Calculated properties

Compound	Space group	Method	Remark	Highest Γ-point phonon frequency [cm^-1]	expt.
Cu2HgSnTe4	I-42m	r²SCAN+rVV10	without LO-TO splitting	191	-
Zr2NiP	P21/m	r2SCAN	without LO-TO splitting	351	-
PdVO4	I41md, no. 109	r2SCAN	without LO-TO splitting	718	-
OsAl2	I4/mmm	r2SCAN	without LO-TO splitting	472	-
TaPd	P4/nmm, no. 129	r2SCAN	without LO-TO splitting	198	-
D019 Co3Pt	-	r2SCAN	without LO-TO splitting	264	-
YAg(CO3)2	C2/c	r2SCAN	without LO-TO splitting	1561	-
Sr3CdIrO6	R-3c, no. 167	r2SCAN	without LO-TO splitting	610	-
SiC	P63mc, no. 186	r2SCAN	without LO-TO splitting	970	SiC (3-layer polytype, F-43m): highest zone-centre phonon = 795 cm⁻¹ (Raman)
VN	I41md, no. 109	r2SCAN	without LO-TO splitting	687	-
PdPt2F9	C2, no. 5	r2SCAN	without LO-TO splitting	573	-
BaMnSn2Se4	Cmcm	r²SCAN+rVV10	has imaginary modes; without LO-TO splitting	234	-
PdAlCrO6	P42nm	r2SCAN	without LO-TO splitting	761	-
BaBi2Nb2O9	Cmc21, no. 36	r2SCAN	without LO-TO splitting	879	-
Cu2WO5	C2/m, no. 12	r2SCAN	without LO-TO splitting	969	-
TaMoO4	Cmmm, no. 65	r²SCAN+U	has imaginary modes; without LO-TO splitting	807	-